First-principles data

Q: What does r²SCAN give for AgAuZnSiS4 in I-4 (+1% biaxial strain in the (001) plane) (remark: doubtful)?
A: The hole effective mass mh* harmonically averaged over directions is 1.033 m_0.

Task: estimate the PBEsol+DMFT result for monoclinic MnFe3N4 in Pc, no. 7.
Answer: largest screened d-shell local moment in the paramagnetic phase 0.863 μB, largest instantaneous d-shell magnetic moment 2.123 μB and quasiparticle mass renormalisation 1.670

Task: estimate the r²SCAN result for tetragonal Al5N3Sb2 in I4/mmm, no. 139.
Answer: formation energy from the elements -0.42 eV atom⁻¹

Q: What does LAK give for tetragonal Ag4CuAuV2Te8 in I-4m2, no. 119 (remark: doubtful: it includes the strain energy of another functional's geometry)?
A: The formation energy from the elements is -0.22 eV atom⁻¹.

Q: What does GGA-PBEsol give for tetragonal MgSbAlTe4 in I-4, no. 82?
A: The lowest zone-center optical phonon frequency (negative if imaginary) is 35.88 cm^-1.

Task: estimate the GGA-PBEsol result for cubic ZrFeCo4 in F-43m, no. 216.
Answer: mean atomic volume 12.2 Å^3/atom

Task: estimate the MACE-MPA-0 (machine-learned potential) result for V4Cr in R-3m (-2% uniaxial strain along [0001]).
Answer: mean atomic volume 12.9 Å^3/atom

Q: What does HSE give for hexagonal YRu2Cd3 in P6/mmm, no. 191?
A: The mean atomic volume is 19.9 Å^3/atom.

Task: estimate the AM05 result for orthorhombic Co2Pd3Fe in Pmm2, no. 25 (-1.5% uniaxial strain along [001], other dimensions held).
Answer: DOS near EF (about ±0.2 eV) 0.991 states/eV per atom, spin polarization near the Fermi level -72.50 % and maximum spin magnetic moment on a single atom 2.914 μB

Q: What does SOGGA11 give for tetragonal WGa2OF5 in I4mm, no. 107?
A: The theoretical band-gap energy is 0.00 eV.

Task: estimate the HSE result for PbZn3S2Se2 in Cmm2 (remark: doubtful: it includes the strain energy of another functional's geometry).
Answer: formation energy from the elements -0.67 eV atom⁻¹

Q: What does r²SCAN give for tetragonal LaCoAl6 in P4/mmm, no. 123?
A: The mean atomic volume is 18.5 Å^3/atom.

Q: What does BEEF-vdW give for trigonal PbMg2Cl6 in P-31m, no. 162?
A: The strong-absorption onset (α = 10 μm⁻¹) is 4.431 eV, the R at 589 nm is 10.59 %, the real refractive index (589 nm) is 1.965, the optical extinction coefficient at a wavelength of 589 nm is 0.000, the real refractive index (193 nm) is 1.192 and the optical extinction coefficient at a wavelength of 193 nm is 0.522.

Q: What does HSE06+D3(BJ) give for hexagonal niobium(IV) sulfide in P63/mmc, no. 194?
A: The DOS near EF (about ±0.4 eV) is 0.465 states/eV per atom.

Task: estimate the HSE result for tetragonal SrCu4Sn2 in I4/mcm, no. 140 (+2.4% biaxial strain in the (001) plane) (remark: doubtful).
Answer: E_strain 9.718 meV atom⁻¹

Task: estimate the r²SCAN result for cubic Mg2RuH6 in Fm-3m, no. 225 (at 3 GPa).
Answer: effective mass of electrons 0.72 m_0

Q: What does PET-OMat-S (machine-learned potential) give for trigonal Sc2MnIr3 in P-3m1, no. 164?
A: The formation energy from the elements is -0.71 eV atom⁻¹.

Task: estimate the GGA-PBEsol result for hexagonal potassium lutetium sulfide in P63/mmc, no. 194.
Answer: mean atomic volume 23.9 Å^3/atom
In experiments on KLuS2 (R-3m), the volume is 24.61 Å³/atom (301 K, diffraction).

Task: estimate the r²SCAN result for rhombohedral Y4C2SeS in R3m, no. 160.
Answer: formation energy from the elements -1.45 eV atom⁻¹

Task: estimate the r²SCAN result for rhombohedral Rb3K2AgSb2 in R-3m, no. 166.
Answer: cell length a 6.099 angstrom, unit cell dimension c 29.30 angstrom, D_calc 3.621 g/cc and ⟨dNN⟩ 3.295 angstrom

Q: What does HSE give for rhombohedral SnPb4Se5 in R-3m, no. 166 (-2.4% uniaxial strain along [1-100])?
A: The theoretical band-gap energy is 0.29 eV.

Task: estimate the MACE-MPA-0 (machine-learned potential) result for trigonal PdAuIn2 in P-3m1, no. 164.
Answer: formation energy from the elements -0.36 eV atom⁻¹

Q: What does LAK give for orthorhombic CoPt2Al2 in Imm2, no. 44 (remark: doubtful: it includes the strain energy of another functional's geometry)?
A: The formation energy from the elements is -0.43 eV atom⁻¹.

Q: What does r²SCAN give for tetragonal Au5Ga3 in P4/mmm, no. 123 (on the lattice of Au5Al3)?
A: The ⟨dNN⟩ is 2.740 angstrom and the average nearest-neighbor distance at the 10-coordinate Ga site is 2.799 angstrom.

Q: What does GGA-PBEsol give for tetragonal EuNi2Sb2 in I4/mmm, no. 139?
A: The theoretical band-gap energy is 0.00 eV.

Task: estimate the BLYP result for tetragonal lanthanum monoantimonide in P4/mmm, no. 123.
Answer: formation energy from the elements -0.98 eV atom⁻¹
Experiment gives LaSb (Fm-3m) a formation enthalpy of -261.1 kJ/mol (300 K, direct-reaction isoperibol calorimetry).

Task: estimate the MACE-MPA-0 (machine-learned potential) result for rhombohedral In6GaAs2Sb5 in R3m, no. 160.
Answer: bulk modulus B0 43 GPa

Task: estimate the r²SCAN result for tetragonal Ta2Co2AlAs in I-42d, no. 122.
Answer: theoretical direct band gap 1.035 eV

Q: What does r2SCAN+D3(BJ) give for orthorhombic TiBrI2 in Ama2, no. 40?
A: The cell length a is 6.507 angstrom, the lattice constant b is 7.032 angstrom, the unit cell dimension c is 12.01 angstrom, the D_calc is 4.613 g/cc, the ⟨dNN⟩ is 2.688 angstrom and the shortest bond length from I to its first coordination sphere is 2.782 angstrom.

Task: estimate the vdW-DF-cx result for LaAg2BiS4 in P2/m.
Answer: theoretical direct band gap 0.852 eV

Q: What does r2SCAN+rVV10 give for trigonal CdHg3Zn4Te8 in P3m1, no. 156?
A: The effective mass of electrons is 0.05 m_0.

Q: What does MS-B86bl give for In5As4Sb in R-3m?
A: The DOS near EF (about ±0.2 eV) is 0.540 states/eV per atom.